According to hybrid DFT (HSE06), thallium aluminum molybdate (#164) has a calculated minimum vertical band gap of 5.581 eV.

At the DFT (r2SCAN) level, BSb (P42/mnm) shows a mean atomic volume of 19.1 Å^3/atom.

According to DFT-PBEsol, BaInZn₂Ge (#44) has a bulk modulus of 54 GPa.

According to DFT (r2SCAN), BeZn₃Te₄ (#215) has a static dielectric constant ε0 of 10.0.

According to DFT (r2SCAN), Au₂Cu₂TiS₄ (#121) has a hole effective mass (harmonic mean over directions) of 0.991 m0.

According to DFT (r2SCAN), zinc-blende GaN (F-43m) has a mean atomic volume of 11.4 Å^3/atom. In experiments on GaN (P63mc), the volume is 11.52 Å³/atom (diffraction).

According to DFT-PBEsol, ordered Hf₀.₅Ti₀.₅WO₄ (#44) has an elastic-constant Debye temperature TD of 488.4 K.

According to DFT-PBEsol, In₄As₂NP (#8) (P = 0.5 GPa) has a mean atomic volume of 23.6 Å^3/atom.

According to PET-OMat-S (machine-learned potential), Hf₃VC₄ (#139) has a lowest zone-center optical phonon frequency (negative if imaginary) of 124.7 cm^-1.

According to DFT (LDA), LiY₂AuO₂Te₂ (#115) (under uniaxial strain of +2.4% in the [100] direction) has a mean atomic volume of 18.8 Å^3/atom.

According to PET-OMAD-S (machine-learned potential), InGa₆N₇ (#160) (remark: without LO-TO splitting) has a highest phonon wavenumber at q = 0 (without LO–TO splitting) of 708 cm^-1.

At the DFT-PBEsol level, Hg2Mg3S4Se (R3m) shows a Voigt–Reuss–Hill shear modulus of 15.89 GPa, a Young's modulus (Voigt–Reuss–Hill average) of 43.54 GPa, a C11 of 79.24 GPa, a C12 of 48.47 GPa and a C13 of 41.27 GPa.